According to DFT-LDA, ZnSr₂S₂F₂ in P4̄m2 has a lowest zone-center optical phonon frequency (negative if imaginary) of 99.59 1/cm. At the DFT (PBEsol) level, Cd₃MgSTe₃ in R3m shows a lowest zone-center optical phonon frequency (negative if imaginary) of 22.41 1/cm. In experiments on CoAs2 (P21/c), the thermal conductivity is 11.7 W/(m K) (polycrystal, 300 K, total thermal conductivity). At the r2SCAN meta-GGA level, clinosafflorite (CoAs₂) shows a lowest zone-center optical phonon frequency (negative if imaginary) of 106.1 1/cm, an average lattice thermal conductivity at 300 K of 26.97 W/m-K and a mean phonon thermal conductivity κph at 300 K, excluding phonon-isotope scattering of 26.97 W/m-K. According to DFT (PBEsol), hcp Ru (+1.5% uniaxial deformation along [112̄0]) has a lowest zone-center optical phonon frequency (negative if imaginary) of 197.9 1/cm. At the r2SCAN meta-GGA level, Pb₅SrSe₆ in C2/m shows a lowest zone-center optical phonon frequency (negative if imaginary) of 37.77 1/cm. According to r2SCAN meta-GGA, Zr2GaSb3 in P-4m2 (+1.2% shear strain between [100] and [001]) has a lowest zone-center optical phonon frequency (negative if imaginary) of 83.42 1/cm. At the HSE06 hybrid DFT level, AlP in P42/mnm (on the lattice of AlAs) shows a lowest zone-center optical phonon frequency (negative if imaginary) of 83.87 1/cm. According to HSE06 hybrid DFT, BiNi₆V in P4/mmm ((001) in-plane biaxial strain of -1%) has a lowest zone-center optical phonon frequency (negative if imaginary) of 43.38 1/cm.